WCo2Ni (P4/mmm, no. 123) / BEEF-vdW (remark: without LO-TO splitting) / highest zone-center phonon 250 cm⁻¹
C14H8CuAs6O2 (P-1), at 3 GPa / SOGGA11 / calculated band gap 0.00 eV
FeRhPd2 (P4/mmm, no. 123), spins 120° spiral / LDA / calculated band gap 0.00 eV
VS (P63mc) / PBEsol / magnetic moment 1.17 μB per atom
C20H14F4O4 (P-1, no. 2) / HSE06+D3(BJ) / calculated smallest direct gap 3.569 eV
Ge3Sn2SeTe4 (Imm2, no. 44), +1% biaxial strain in the (001) plane / HSE06 / volume 29.1 Å³ per atom
Ca2CdTe3 (Immm, no. 71) / WC / calculated band gap 1.00 eV
Au7Ni3 (C2/m, no. 12) / r2SCAN / formation energy 0.11 eV per atom
Cd4Zn4Se7Te (P3m1, no. 156), +4.5% shear strain between [11-20] and [0001] / r2SCAN / energy relative to the unstrained cell 2.531 meV/atom / shear stress 0.679 GPa
CoIr2Ni3Si6 (P4mm, no. 99) / MACE-MPA-0 (machine-learned potential) / lowest optical phonon at the zone centre (negative if imaginary) 62.31 cm⁻¹
In2PAs (P3m1) / LDA / bulk modulus 66 GPa
SrCo3V4O12 (Im-3, no. 204), on the lattice of CaCo3V4O12 / PBEsol (remark: doubtful) / density of states within about 0.4 eV of the Fermi level 0.829 states/eV per atom / spin polarisation near the Fermi level -26.13 %
CaMg2Hg3O6 (C2/m, no. 12) / v2-sregTM / hole mass (harmonic mean over directions) 1.271 m_e
KNaAl2Ge2 (P4mm, no. 99), at 2 GPa / HSE06 / calculated band gap 0.00 eV
Zr2Pd7 (C2/m) / PBEsol / volume 16.1 Å³ per atom
V11Ni (Immm, no. 71) / PET-OMat-S (machine-learned potential) / bulk modulus 177 GPa
Ca2CoNi3 (C2/m, no. 12), +3.6% uniaxial strain along [010] / PBEsol / volume 14.9 Å³ per atom
W3GeSi5 (I4mm, no. 107) / HSE06 (remark: doubtful: it includes the strain energy of another functional's geometry) / formation energy -0.29 eV per atom
BaCuZnAl (R3m, no. 160) / vdW-DF / density of states within about 0.2 eV of the Fermi level 0.591 states/eV per atom / mean Fermi velocity 4.722 10⁵ m/s
beta-beryllia, -3% uniaxial strain along [100] / HSE06 / volume 7.0 Å³ per atom; vs lab value: unstrained BeO (P42/mnm): volume = 6.97 Å³/atom (diffraction)
digallium pentatelluride (I4/m, no. 87), +2.25% shear strain between [001] and [100] / PBEsol / energy relative to the unstrained cell 0.854 meV/atom / shear stress 0.405 GPa
ordered BaIn2.5Al1.5 (P-4m2, no. 115), at 2 GPa / r2SCAN / lattice constant a 4.770 Å / lattice constant c 11.62 Å / density 5.838 g/cm³ / mean distance to the nearest neighbour 2.943 Å / shortest distance from Al to its first shell of neighbours 2.695 Å / longest distance from Al to its first shell of neighbours 2.768 Å
PuRu2Si2 (Fmmm, no. 69) / LDA (remark: not the ground state) / magnetic moment 0.00 μB per atom
Ca3WO6 (Fm-3m), at 3 GPa / PBE0@PBE / calculated band gap 5.32 eV; vs lab value: Ca3WO6 (P21/c) at ambient pressure: band gap = 3.6 eV (powder, diffuse reflectance)